DFT results

orthorhombic Ge₄Ni₃Y₂ [Cmce, #64] by DFT (PBE) → lattice constant a 5.570 Å, lattice constant b 14.51 Å, lattice constant c 7.256 Å
rhombohedral NaNbO₃ [R3m, #160] by DFT (r2SCAN) → lattice constant a 5.582 Å, lattice constant c 6.914 Å, density 4.377 g/cm³ [experiment: NaNbO3 (lueshite, Pbcm): density 4.44 g/cm³]
fluorite HfO₂, at 4 GPa by DFT (PBE) → lattice constant a 5.047 Å, density 10.88 g/cm³, mean distance to the nearest neighbour 2.185 Å, shortest distance from Hf to its first shell of neighbours 2.185 Å, longest distance from Hf to its first shell of neighbours 2.185 Å, change in volume -1.524 % [experiment: HfO2 (fluorite, Fm-3m) at ambient pressure: a = 5.12 Å, density 10.3 g/cm³ (high-temperature phase)]
rhombohedral MnO₃Ti [R3c, #161], at 2.5 GPa by DFT (PBEsol) → lattice constant a 5.130 Å, lattice constant c 13.64 Å, density 4.831 g/cm³, mean distance to the nearest neighbour 1.908 Å, mean distance from the Ti site to its 6 nearest neighbours 1.985 Å [experiment: MnO3Ti (II, R3c) at ambient pressure: a = 5.205, c = 13.699 Å (298 K); MnO3Ti (LiNbO3 structure (MnO3Ti-II), R3c) at ambient pressure: density 4.68 g/cm³]
ferroelectric orthorhombic O₂Zr by DFT (r2SCAN) → lattice constant a 5.288 Å, lattice constant b 5.076 Å, lattice constant c 5.100 Å, density 5.979 g/cm³, mean distance to the nearest neighbour 2.071 Å, shortest distance from Zr to its first shell of neighbours 2.041 Å [experiment: a = 5.26, b = 5.068, c = 5.077 Å (diffraction, on the paper's own axes); O2Zr (phase not stated): density 5.76 g/cm³]
2H-LiNbS2 [P63/mmc], at 4 GPa by DFT (PBE) → lattice constant a 3.331 Å, lattice constant c 12.65 Å, density 4.482 g/cm³, mean distance to the nearest neighbour 2.487 Å, shortest distance from Nb to its first shell of neighbours 2.485 Å, longest distance from Nb to its first shell of neighbours 2.485 Å [experiment: LiNbS2 (P63/mmc) at ambient pressure: a = 3.331, c = 12.9 Å (diffraction)]
monoclinic MoTe₈W₃ [Pm, #6], +2.25% uniaxial strain along [001] by PBE+D3(BJ) → lattice constant a 6.263 Å, lattice constant b 3.473 Å, lattice constant c 13.77 Å, density 9.252 g/cm³, mean distance to the nearest neighbour 2.745 Å, shortest distance from Te to its first shell of neighbours 2.710 Å
AuAg3In [R3m], -1.5% biaxial strain in the (0001) plane by DFT (PBEsol) → lattice constant a 2.926 Å, lattice constant c 35.61 Å, density 11.99 g/cm³, mean distance to the nearest neighbour 2.871 Å, shortest distance from In to its first shell of neighbours 2.926 Å, longest distance from In to its first shell of neighbours 2.999 Å
cubic AlGe₂O₆Ta [Fm3̄m, #225], at 4 GPa by DFT-LDA → lattice constant a 7.555 Å, density 6.919 g/cm³, mean distance to the nearest neighbour 2.013 Å, shortest distance from Ge to its first shell of neighbours 2.672 Å, longest distance from Ge to its first shell of neighbours 2.672 Å, change in volume -1.817 %
monoclinic Al₂AsIn₄N₄P [Cm, #8] by DFT (r2SCAN) → lattice constant a 13.24 Å, lattice constant b 3.694 Å, lattice constant c 8.759 Å, density 5.432 g/cm³, mean distance to the nearest neighbour 2.089 Å, β of the conventional cell 105.5 °
Pb10S9Se [C2/m], +1.5% uniaxial strain along [001] by DFT (r2SCAN) → lattice constant a 30.27 Å, lattice constant b 4.203 Å, lattice constant c 8.602 Å, density 7.479 g/cm³, mean distance to the nearest neighbour 2.975 Å, shortest distance from S to its first shell of neighbours 2.963 Å
tetragonal Ni₂RuSi₆ [I4/mmm, #139], at 4.5 GPa by DFT (PBEsol) → lattice constant a 3.797 Å, lattice constant c 16.52 Å, density 5.397 g/cm³, mean distance to the nearest neighbour 2.327 Å, mean distance from the Ru site to its 8 nearest neighbours 2.403 Å
tetragonal CrO₄Ta [I4₁md, #109] by DFT (PBEsol) → lattice constant a 6.577 Å, lattice constant c 5.969 Å, density 7.639 g/cm³, mean distance to the nearest neighbour 1.943 Å, shortest distance from Ta to its first shell of neighbours 1.928 Å, longest distance from Ta to its first shell of neighbours 2.032 Å
monoclinic Al₂CoNi [P2₁, #4] by DFT (r2SCAN) → lattice constant a 4.565 Å, lattice constant b 4.559 Å, lattice constant c 4.572 Å, density 5.989 g/cm³, mean distance to the nearest neighbour 2.375 Å, β of the conventional cell 90.31 °
tetragonal AlNaSi [P4/nmm, #129] by DFT (PBE) → lattice constant a 4.133 Å, lattice constant c 7.348 Å, density 2.065 g/cm³, mean distance to the nearest neighbour 2.762 Å, shortest distance from Si to its first shell of neighbours 2.574 Å, longest distance from Si to its first shell of neighbours 2.574 Å [experiment: a = 4.119, c = 7.362 Å (polycrystal)]
trigonal Al₃Co₈Er [P3m1, #156] by DFT (PBE) → lattice constant a 4.772 Å, lattice constant c 7.826 Å
monoclinic NbTa₂Te₆ [Cm, #8] by PBE+D3(BJ) → lattice constant a 14.48 Å, lattice constant b 3.598 Å, lattice constant c 9.211 Å, density 8.972 g/cm³, mean distance to the nearest neighbour 2.739 Å, β of the conventional cell 109.7 °
Pb3ZrTi2O9 [Cmm2], +3.6% uniaxial strain along [010] by DFT (PBE) → lattice constant a 5.613 Å, lattice constant b 17.32 Å, lattice constant c 4.339 Å, density 7.498 g/cm³, mean distance to the nearest neighbour 2.033 Å, shortest distance from O to its first shell of neighbours 1.750 Å
hexagonal NbS₄W [P6̄m2, #187] by PBE+D3(BJ) → lattice constant a 3.226 Å, lattice constant c 12.01 Å, density 6.213 g/cm³, mean distance to the nearest neighbour 2.436 Å, shortest distance from W to its first shell of neighbours 2.421 Å, longest distance from W to its first shell of neighbours 2.421 Å
MnVO3 [R-3], at 3 GPa by DFT (PBE) → lattice constant a 4.996 Å, lattice constant c 14.08 Å, density 5.037 g/cm³, mean distance to the nearest neighbour 1.915 Å, shortest distance from Mn to its first shell of neighbours 2.019 Å, longest distance from Mn to its first shell of neighbours 2.188 Å
tetragonal Pd₄Se [P4̄2₁c, #114], +1% biaxial strain in the (001) plane by DFT (r2SCAN) → lattice constant a 5.330 Å, lattice constant c 5.620 Å, density 10.49 g/cm³, mean distance to the nearest neighbour 2.488 Å, shortest distance from Pd to its first shell of neighbours 2.488 Å, longest distance from Pd to its first shell of neighbours 3.183 Å [experiment: unstrained Pd4Se (P-421c): a = 5.23, c = 5.643 Å, density 10.74 g/cm³ (pycnometry)]
tetragonal GeSiSn₂ [P4̄m2, #115], +1% biaxial strain in the (001) plane by DFT (PBEsol) → lattice constant a 4.327 Å, lattice constant c 5.985 Å, density 5.010 g/cm³, mean distance to the nearest neighbour 2.623 Å, shortest distance from Sn to its first shell of neighbours 2.616 Å, longest distance from Sn to its first shell of neighbours 2.646 Å
Al₂O₄Zn spinel [Fd3̄m, #227], +2.25% uniaxial strain along [111] by DFT (PBEsol) → lattice constant a 8.148 Å, density 4.504 g/cm³, mean distance to the nearest neighbour 1.932 Å, shortest distance from Al to its first shell of neighbours 1.921 Å, longest distance from Al to its first shell of neighbours 1.937 Å, mean transverse strain -0.475 % [experiment: unstrained Al2O4Zn (gahnite, spinel, Fd-3m): a = 8.085 Å (299 K, X-ray diffraction); unstrained Al2O4Zn (spinel, Fd-3m): density 4.61 g/cm³ (X-ray density)]
RbF [Pm-3m] by DFT (PBE) → lattice constant a 3.454 Å, density 4.208 g/cm³, mean distance to the nearest neighbour 2.992 Å, shortest distance from Rb to another atom 2.992 Å [experiment: RbF (rock salt, Fm-3m): density 3.843 g/cm³ (polycrystal)]